Ti2InLiO6 in Pmc21, wavelength: 589 by HSE06 with independent particles -> absorption coefficient at 589 nm on HSE06's bands 0 per μm, electronic permittivity by independent particles on HSE06's bands 4.56, Abbe number on HSE06's bands 24.9
ZrI2 in P63/mmc by HSE06+D3 -> calculated least direct gap 1.42 eV, density 6.74 g/cm³, energy above competing phases -84 meV/atom [experimental value: ZrI2 (α (β-MoTe2 type), P21/m): band gap = 0.1 eV (approximate, electrical)]
V2BiLaO8 in I-4 by r²SCAN (remark: without LO-TO splitting) -> top optical phonon 839 cm⁻¹
InNbO3 in R3m by r²SCAN -> electronic permittivity by r2SCAN 7.45
YLu3C3 in R3c by r²SCAN -> volume 16.1 Å³ per atom
Pd2Cu3 in I4/mmm by r²SCAN -> net moment 0.00 μB per atom
Si3N4 in P2/m, temperature: 300 by r²SCAN -> lattice thermal conductivity in its best direction at 300 K by the Boltzmann equation in r2SCAN 273.82 W/(m K), mean lattice thermal conductivity with one isotope of each element at 300 K by the Boltzmann equation in r2SCAN 178.86 W/(m K), share of the heat-carrying phonons' scattering that is by four-phonon collisions at 300 K by the Boltzmann equation in r2SCAN 2.1 %, free path beyond which half of the heat is carried at 300 K by the Boltzmann equation in r2SCAN 259.6 nm, lattice thermal conductivity along a at 300 K by the Boltzmann equation in r2SCAN 132.96 W/(m K), lattice thermal conductivity along b at 300 K by the Boltzmann equation in r2SCAN 273.82 W/(m K) [experimental value: Si3N4 (P63/m): thermal conductivity = 69 W/(m K) (in the basal plane, 300 K)]
YLiS2 in R-3m, (10-17) face by r²SCAN -> surface energy 0.51 J/m²
AlV6As in F4132 by r²SCAN (remark: the magnetic order is undecided) -> net moment 0.07 μB per atom
Zr5Te4 in I4/m by r²SCAN -> width of the hyperbolic range of photon energy 0.00 eV, chroma C* 7, lightness L* 70, redness a* 4, yellowness b* 6, least plasma energy over polarisations 2.39 eV
Mn3Fe2Ge3 in P63/mcm by r²SCAN -> density 7.49 g/cm³, energy above competing phases 15 meV/atom, cohesive energy 3.97 eV/atom, states at Fermi level 0.44 per eV per atom
CuSr3O5 in P2/m by r2SCAN+U -> density 5.24 g/cm³
Ta2Zr in P-3m1 by r2SCAN+D4 -> bulk modulus 153 GPa
GaSc4S3 in I4/mmm by phonons alone in r2SCAN, at 300 K -> mean free path of electrons at 300 K in r2SCAN, with any correction for spin-orbit coupling 11.5 nm, phonon-limited resistivity at 300 K 23.52 μΩ cm
BeSiSb2 in I-42d by HSE -> calculated least direct gap 1.33 eV
ScSe in P63/mmc by r²SCAN -> bulk modulus 89 GPa